Calculated properties

* VMoCl₆ [R-3, No. 148]: r2SCAN+U mass per unit volume 3.35 g cm⁻³
* dialuminum triselenide [Cc, No. 9]: DFT-HSE06 E_f -0.99 eV atom⁻¹; vs observed: formation enthalpy -566.9 kJ/mol (monoclinic, 298.15 K)
* CeTa₂O₆ [C2/m, No. 12]: DFT-PBE net magnetic moment μ 0.10 Bohr magnetons per atom
* Na₂CdGeSe₄ [I-4, No. 82]: HSEsol theoretical smallest direct gap 2.52 eV, mass per unit volume 4.06 g cm⁻³, energy relative to competing phases 21 meV per atom
* monocalcium ferrite [C2/c, No. 15], double counting: following, kelvin: 600: PBEsol+DMFT at 600 K minimum of the magnetic-ion character at the VBM and at the CBM (DMFT, 0 if gapless or if the gap is set by a wide band) 47 %
* otavite (cadmium(II) carbonate) [R-3c, No. 167]: DFT-HSE06 theoretical smallest direct gap 5.69 eV
* HfFeRu4Ge2 [R-3m]: r2SCAN+rVV10 mass per unit volume 11.62 g cm⁻³, energy relative to competing phases 14 meV per atom, cohesive energy per atom 6.28 eV atom⁻¹, electronic DOS g(E_F) 0.24 per eV per atom
* LaMnRuO₆ [P312, No. 149]: DFT-r2SCAN mass per unit volume 5.63 g cm⁻³, energy relative to competing phases -45 meV per atom, cohesive energy per atom 5.61 eV atom⁻¹
* NiTiS₂ [P3m1, No. 156]: DFT-PBEsol theoretical E_g 0.00 eV
* CuCo(SeO3)2 [P21/c]: a test of r2SCAN+U's magnetic order (no splitting calculated) mean AM spin splitting at the HSE06 level 0.000 eV
* Fe₂Hf₅O₁₃ [Cm, No. 8]: DFT-PBE maximum atomic magnetic moment μ_max 3.61 Bohr magnetons, magnetization 0.00 T, lowest energy among non-FM spin configurations, referenced to FM -153 meV per magnetic atom
* Pd2BrCl3 [P1]: DFT-HSE06 theoretical smallest direct gap 2.52 eV
* strontium dichloride [Pnma, No. 62]: DFT-PBE V/N 31.1 Å³ per atom; vs observed: SrCl2 (Fm-3m): volume 28.23 Å³/atom (diffraction)
* KBrF6 [R-3m]: PBE0 theoretical smallest direct gap 6.04 eV, mass per unit volume 2.98 g cm⁻³, energy relative to competing phases -19 meV per atom
* ZrCoAs [Pnma]: DFT (LDA) V/N 14.4 Å³ per atom
* LiNbO3-type PbZnO3 [R3c]: DFT-HSE06 theoretical smallest direct gap 1.18 eV
* Pd₂HgIn [Pm-3m, No. 221]: DFT-r2SCAN V/N 17.4 Å³ per atom
* BaOs₂Ir₄P₂ [I4/mmm, No. 139], NM calculation: DFT-r2SCAN mass per unit volume 14.41 g cm⁻³, cohesive energy per atom 6.47 eV atom⁻¹, electronic DOS g(E_F) 0.523 per eV per atom
* MgFeF₆ [C2/m, No. 12]: r2SCAN+U E_f -2.68 eV atom⁻¹
* quadruple perovskite LaCu₃Cr₄O₁₂: r2SCAN+U V/N 9.8 Å³ per atom
* tetragonal BaTiO3 [P4mm]: r2SCAN+rVV10 mass per unit volume 6.05 g cm⁻³, energy relative to competing phases -47 meV per atom, cohesive energy per atom 6.63 eV atom⁻¹; vs observed: density 6.02 g/cm³ (perovskite)
* Pr₃Ru₃I [P-62m, No. 189]: DFT-r2SCAN (remark: 4f moments left out; the magnetic order is undecided) net magnetic moment μ 0.20 Bohr magnetons per atom
* CsCo2O4 [I-4]: r2SCAN+U mass per unit volume 3.83 g cm⁻³, energy relative to competing phases 138 meV per atom
* Ti₄WOsPd₂ [P4/mmm, No. 123]: DFT-PBE V/N 15.6 Å³ per atom